Computed values

Cr₂Ta₂O₁₁ (R3̄m) / HSE06 / computed Eg^dir 3.18 eV / computed Eg (with SOC) 3.11 eV
fergusonite cerium niobate / HSE06 / computed Eg^dir 2.92 eV / computed Eg (with SOC) 2.81 eV [experiment: band gap 3.25 eV (monoclinic fergusonite, powder, 300 K, diffuse reflectance), optical gap 3.25 eV (from a fit with excitons, not a Tauc plot, at room temperature, by diffuse reflectance, on a powder)]
SnGe2Si7 (I-4m2) / r2SCAN / E_f 0.05 eV per atom
Cu₁₂Hg₅BeIn₁₂S₃₀ (P1) / r2SCANh / E_f -0.61 eV per atom
LiMgScNb6O11 (P3m1), (11-20) surface / r2SCAN / CH₄ adsorption energy ΔE_ads in the molecular state from r2SCAN -0.28 eV
chalcopyrite ZnSiP2 (I-42d), neutral Zn vacancy, Zn-rich / r2SCAN+rVV10 / ΔEf 3.53 eV
BaAg(SO₄)₂ (C2/m) / r2SCAN / theoretical density 4.01 g/cm3 / decomposition energy ΔEd (compound minus competing phases) 43 meV atom⁻¹ / atomisation energy per atom 4.48 eV per atom
Ni₁₂Pd₄B(111) surface (Im3̄m) / r2SCAN (remark: on the B side of (111), O next to B, H to B and Ni) / kinetic barrier to dissociation of surface-bound H₂O with the r2SCAN meta-GGA 0.30 eV / energy of the H₂O dissociation transition state with the r2SCAN functional -0.32 eV